formula, symmetry, system, theory, remark, result, experiment
Hf₄AuAgAl₆, C2/m, "neutral Al vacancy (V_Al) (next to 4 Al and 2 Au), 36-atom simulation cell", PBE, -, average DOS within approximately ±0.4 eV of the Fermi level 0.722 states/eV per atom, -
BiSbSeTe₂, -, "neutral Sb-on-Bi antisite (Sb_Bi) (next to 3 Se and 3 Te) in a sheet, 20-atom simulation cell", HSE06@PBE, -, computed largest gap near EF 1.266 eV; computed energy of the lowest unoccupied state relative to the highest occupied state 1.266 eV, -
ZrTiSeS₅, Pm, -, PBE+D3(BJ), doubtful, conduction-band effective mass 0.37 m0, -
NbMnGe₄ (100) surface, C2/m, d_slab = 16.8 Å, PBE, -, net magnetic moment μ 0.31 Bohr magnetons per atom, -
Al₃InPAs₂Sb, Pmm2, -, MACE-MPA-0 (machine-learned potential), -, K0 67 GPa, -
AgCrS₂ (112̄0) surface, R3m, d_slab = 3.5 Å, SevenNet-0 (machine-learned potential), -, surface energy 0.27 J/m², -
α-GeSe, Pnma, "two-dimensional structure, thickness of 3 layers", PBEsol, -, ionization potential 4.56 eV, "GeSe (orthorhombic (GeS-type, Pnma)): ionisation energy = 5.47 eV (photoemission)"
cubic perovskite BaZrO₃, -, "neutral Ba vacancy (V_Ba), 40-atom cell, μi = μi(pure element)", PW91, doubtful: it includes the strain energy of another functional's geometry, energy of formation 8.04 eV, -
Ni₈MgMn₃Sn₄, Pm3̄m, -, PBE, -, computed energy gap 0.00 eV, -
L1₁-ordered PtCu (101̄0) surface, -, d_slab = 3.9 Å, PBE, -, average nearest-neighbor distance ⟨dNN⟩ 2.571 Å; film thickness measured between the outermost atomic centers 2.416 Å; minimum nearest-neighbour distance 2.550 Å, -
Mg₃Cd (111) surface, Pm3̄m, d_slab = 10.0 Å, PBE, doubtful: it includes the strain energy of another functional's geometry, surface energy 0.45 J/m², -
SiPb, P6₃mc, "Ge atom occupying a Pb lattice site (Ge_Pb), 1/18 substitution", SevenNet-l3i5 (machine-learned potential), -, substitution energy E_sub -0.65 eV, -
TaNbC₂ (112̄0) surface, P6̄m2, d_slab = 5.5 Å, PET-OMAD-S (machine-learned potential), -, surface energy 2.22 J/m², -
NbW₄ (0001) surface, R3̄m, d_slab = 13.9 Å, PW91, -, average DOS within approximately ±0.2 eV of the Fermi level 0.754 states/eV per atom, -
GaAl₆N₇, R3m, -, SevenNet-0 (machine-learned potential), -, K0 198 GPa, -
MoGeSi, I4mm, "neutral Ge vacancy (V_Ge), 27-atom simulation cell", PBEsol, -, "avg. 1NN radial relaxation around the defect (+ outward, − inward) -0.022 Å; greatest distance moved by any host atom 0.183 Å", -
GaAlO₃, R32, "Sn atom occupying a Ga lattice site (Sn_Ga), 1/8 substitution", PBEsol, -, substitution energy E_sub 3.34 eV, -
FeNiB, Fmmm, -, r2SCAN, -, V/N 8.9 A^3/atom, -
GaTe, -, two-dimensional structure, r2SCAN, -, formation energy -0.43 eV/atom, -
HgZnSTe, Pmm2, "Al substituting for Zn, 1 in 8", LDA, doubtful: it includes the strain energy of another functional's geometry, substitution energy E_sub 0.13 eV, -
Ba₂HF₃ (112̄0) surface, R3m, d_slab = 4.4 Å, PBE0@PBE, -, ionization potential 5.47 eV, -
InGaAl2As2Sb2, Fmm2, -, PBE, -, formation energy -0.24 eV/atom, -
YNbMo4, F-43m, "neutral Y-on-Nb antisite, 24-atom cell, from the pure elements", PBEsol, -, energy of formation 0.29 eV, -
TaSiC₂, P6₃mc, -, PBE, -, lowest zone-centre optic mode frequency (negative when imaginary) 56.00 cm⁻¹, -
Heusler TiRu₂Al (110) surface, Fm3̄m, d_slab = 8.5 Å, PBEsol, -, workfunction 4.70 eV, -
hexagonal diamond Si, P63/mmc, "(10-10) surface, 13.3 Å film, hydrogen-capped", revTPSS, doubtful: it includes the strain energy of another functional's geometry, excess energy per unit surface area vs. the bulk and free H₂ molecules 0.117 J/m², -
Mg₃SSe₂, Imm2, "Cu atom occupying a Mg lattice site (Cu_Mg) (next to 1 S and 3 Se), 1/15 substitution", PBEsol, -, "lattice parameter a 4.060 Å; b-axis length 12.31 Å; length of lattice vector c 5.881 Å; doped-site bond distance d_avg, averaged over the 4 nearest neighbours 2.383 Å; relative change in volume per atom -1.570 %", -
TiGeO₄ (001) surface, P4̄2₁m, d_slab = 17.6 Å, r2SCAN, -, electron affinity (EA) 4.03 eV, -
GaAlAsSb (112̄0) surface, P3m1, d_slab = 8.4 Å, PBE, -, electron affinity (EA) 3.97 eV, -
HfTa₂Si₆, -, "(001)-oriented film, film thickness ca. 13 Å, {0001} surface in the underlying hexagonal setting, V substitution at the outermost Si positions", PBE, -, computed energy gap 0.00 eV, -
K₂CdZnBi₂ (112̄0) surface, P6̄m2, d_slab = 9.6 Å, PBEsol, -, average nearest-neighbor distance ⟨dNN⟩ 2.940 Å; film thickness measured between the outermost atomic centers 8.152 Å; minimum nearest-neighbour distance 2.571 Å, -
Ga₃Al₂P₂As₃, Imm2, -, PBE, doubtful, low-frequency dielectric constant 13.2, -